| Crystal | Space group | System | Functional | Remark | Result | experimental value |
|---|---|---|---|---|---|---|
| LaEuPo<sub>2</sub> | P4/mmm, #123 | [001]–[100] shear strain: +0.75% | PBEsol | - | frequency of the lowest Γ-point optical mode (negative values denote imaginary frequencies) 37.19 cm-1 | - |
| CdHgZnSe3 | Cm | - | PET-OMat-S (machine-learned potential) | - | frequency of the lowest Γ-point optical mode (negative values denote imaginary frequencies) 30.82 cm-1; directionally averaged lattice thermal conductivity κ<sub>L</sub> at 300 K 1.865 W/m·K; average κ<sub>L</sub> at 300 K (isotopically pure) 1.876 W/m·K | - |
| KLiO | F-43m | - | PBEsol | doubtful | directional harmonic mean hole mass ⟨1/m<sub>h</sub>*⟩⁻¹ 4.040 m_e | - |
| ZrHfS3Te | P3m1 | - | r2SCAN+rVV10 | - | frequency of the lowest Γ-point optical mode (negative values denote imaginary frequencies) 18.27 cm-1 | - |
| Zr3MoRu2Si3 | Amm2 | - | PET-OMat-S (machine-learned potential) | without LO-TO splitting | ω<sub>max</sub>(Γ) 390 cm-1 | - |
| Sr<sub>4</sub>ZnAu | P4/mmm, #123 | - | HSE06 | doubtful: it includes the strain energy of another functional's geometry | formation energy per atom -0.19 eV/atom | - |
| Sn<sub>2</sub>HfO<sub>4</sub> | P4<sub>2</sub>/mbc, #135 | - | PBEsol | - | directional harmonic mean hole mass ⟨1/m<sub>h</sub>*⟩⁻¹ 1.200 m_e; G<sub>VRH</sub> 15.28 GPa; E<sub>VRH</sub> 42.20 GPa; C<sub>11</sub> 63.88 GPa; C<sub>12</sub> 63.17 GPa | - |
| MgBe<sub>3</sub>O<sub>4</sub> | P6<sub>3</sub>mc, #186 | - | r2SCAN | - | formation energy per atom -2.92 eV/atom | - |
| PS | C2/c, #15 | at 2 GPa | PET-MAD-S 1.6+D3(BJ) (machine-learned potential) | - | frequency of the lowest Γ-point optical mode (negative values denote imaginary frequencies) 17.15 cm-1 | - |
| ordered Mg<sub>0.8</sub>Zn<sub>0.2</sub>S<sub>0.6</sub>Se<sub>0.4</sub> | R3m, #160 | - | HSE06 | - | computed energy band gap 3.26 eV | - |
| Ga<sub>2</sub>Se<sub>2</sub>Te | R3m, #160 | in the Sb<sub>2</sub>Se<sub>2</sub>Te lattice | r2SCAN+rVV10 | - | ⟨d<sub>NN</sub>⟩ 2.722 Å; mean distance between the gallium site and the 6 closest atoms 2.810 Å | - |
| NiLa<sub>3</sub>O | Pm-3m, #221 | - | vdW-DF2 | - | frequency of the lowest Γ-point optical mode (negative values denote imaginary frequencies) -46.23 cm-1 | - |
| KLi<sub>2</sub>F<sub>3</sub> | Immm, #71 | (010) in-plane biaxial strain of +1.6% | r2SCAN | - | frequency of the lowest Γ-point optical mode (negative values denote imaginary frequencies) 126.0 cm-1 | - |
| MnGaSi | I4/mmm, #139 | (001) in-plane biaxial strain of +2% | HSE06 | - | mean atomic volume 13.5 Å3/atom | - |
| Li2Te | P4/nmm | - | r2SCAN | - | mean atomic volume 21.4 Å3/atom | Li2Te (Fm-3m): volume 22.93 Å³/atom (diffraction) |
| HfAl5 | Cmmm | -1% uniaxial strain along [001] | r2SCAN | - | lattice constant a 4.037 Å; b lattice parameter 12.63 Å; unit-cell edge length c 3.911 Å; ρ 5.218 g/cc; ⟨d<sub>NN</sub>⟩ 2.811 Å; d<sub>min</sub>(Hf–first shell) 2.811 Å | - |